First-principles data

rMS-RPBEl gives a neutral La self-interstitial (La_i) in monoclinic La3 Ru2 Sn7 in #10 (24-atom host supercell) a density of electronic states g(E) within roughly 0.4 eV on either side of the Fermi level of 0.538 states/eV per atom.
DFT-PBEsol predicts that tetragonal In1 Mg2 Nb1 Rh4 in #123 has a density of electronic states g(E) within roughly 0.4 eV on either side of the Fermi level of 0.335 states/eV per atom.
HISS predicts that orthorhombic Cu1 Ga3 Ir4 in #69 has a density of electronic states g(E) within roughly 0.4 eV on either side of the Fermi level of 0.193 states/eV per atom.
DFT (LDA) gives Ta5W2VC8 in Cm a density of electronic states g(E) within roughly 0.4 eV on either side of the Fermi level of 0.358 states/eV per atom.
DFT (LDA) gives rhombohedral Ca1 Ge2 P2 in #166 a density of electronic states g(E) within roughly 0.4 eV on either side of the Fermi level of 0.116 states/eV per atom.
DFT-PBEsol predicts that orthorhombic La1 Ni1 O3 in #74 has a density of electronic states g(E) within roughly 0.4 eV on either side of the Fermi level of 0.384 states/eV per atom, an electron spin polarization in an energy window around EF of -13.38 % and a highest spin magnetic moment among all atomic sites of 0.241 μ_B.
Experiment gives MnAlGe (P4/nmm) an ordered moment of 1.4 μB (powder, for Mn, neutron diffraction). vdW-DF-cx predicts that Cu2Sb-type manganese aluminum germanide in #129 has a density of electronic states g(E) within roughly 0.4 eV on either side of the Fermi level of 0.574 states/eV per atom, an electron spin polarization in an energy window around EF of -41.39 % and a highest spin magnetic moment among all atomic sites of 1.744 μ_B.
DFT-r2SCAN predicts that a Cd atom occupying an In lattice site (CdIn) in tetragonal Ag9 In2 Zn1 in #123 (substituted fraction x = 1/4) has a density of electronic states g(E) within roughly 0.4 eV on either side of the Fermi level of 0.284 states/eV per atom.